Computed values

Formula	Space group	System	Theory	Remark	Result	observed
(1 0 0)-oriented Ti$_{3}$Pt$_{2}$NiGe$_{3}$ surface	I$\bar{4}$m2, no. 119	6.2 Å thick film	MACE-MPA-0 (machine-learned potential)	-	surface energy γ 1.64 J/m^2	-
H2NiO2	P-3m1	sheet, 1 layer	DFT (LDA)	-	EA 1.05 eV	-
Na3Bi	Fm-3m	-	HSE06+D3(BJ)	-	calculated E$_{gap}$ (HOMO-LUMO) 0.117 eV	-
ordered InP$_{0.8}$As$_{0.2}$	R3m, no. 160	Pb-on-In substitution (Pb$_\text{In}$) (site 1 of 5), 5% Pb-doped	DFT (LDA)	-	a 4.169 angstrom; c-axis length 51.09 angstrom; average bond length at the dopant site (4 nearest neighbors) 2.685 angstrom; change in cell volume per atom 1.179 %	-
Cs2Pb2Br3Cl3	Fmmm	-	PET-OMAD-S+D3(BJ) (machine-learned potential)	-	E$_{f}$ -1.54 eV/atom	-
Sc2GaN3	P-3m1	(10-10) surface, 8.1 Å film	GLLB-SC	-	calculated band gap 2.23 eV	-
(0 0 1)-oriented lithium gallate surface	P4$_{1}$2$_{1}$2, no. 92	9.6 Å thick film	DFT (PBEsol)	-	surface energy γ 1.44 J/m^2	-
SnPtSe$_{4}$	P$\bar{3}$m1, no. 164	neutral Sn-on-Se antisite defect (Sn$_\text{Se}$) (next to 3 Sn), 24-atom cell, chemical potentials of the pure elements	PET-MAD-S 1.6 (machine-learned potential)	doubtful: it includes the strain energy of another functional's geometry	E$_{f}$ 1.90 eV	-
IrAl	-	(110) surface slab, t ≈ 11 Å, outermost Al atoms replaced with Pt	DFT (PBE)	-	workfunction 5.60 eV	-
(1 0 0)-oriented ordered ZnS$_{0.8}$Te$_{0.2}$ surface	I$\bar{4}$m2, no. 119	3.9 Å thick film	DFT (r2SCAN)	-	mean nearest-neighbour distance 2.274 angstrom; film thickness t from the outermost nuclear positions 7.067 angstrom; shortest interatomic distance d$_{min}$ 2.233 angstrom	-
HfTiN	Cmmm, no. 65	-	DFT (r2SCAN)	-	N(E) within ~0.4 eV of E$_{F}$ 0.436 states/eV per atom	-
PtNi$_{3}$	Cmmm, no. 65	Cu-on-Ni substitution (Cu$_\text{Ni}$) (next to 8 Ni and 4 Pt), 16.7% Cu-doped	revTPSS	-	N(E) within ~0.4 eV of E$_{F}$ 1.257 states/eV per atom; spin polarization ratio near the Fermi energy -49.77 %; maximum atom-resolved spin moment 0.736 Bohr magnetons	-
MoReSe$_{4}$	Cm, no. 8	free-standing 2D crystal, 1L	PBE+D3(BJ)	-	N(E) within ~0.2 eV of E$_{F}$ 0.427 states/eV per atom	-
Mg3SSeTe	P3m1, #156	neutral Te vacancy, 54-atom cell, from the pure elements	DFT (PBE)	-	E$_{f}$ 2.65 eV	-
ordered GaTe$_{0.5}$Se$_{0.5}$	R3m, no. 160	free-standing 2D crystal, 1L	SevenNet-0+D3(BJ) (machine-learned potential)	-	E$_{f}$ -0.36 eV/atom	-
β-indium monoselenide	-	free-standing 2D crystal, 1L	PBE+D3(BJ)	-	EA 4.37 eV	InSe (layered, R3m): electron affinity = 4.45 eV (few layers)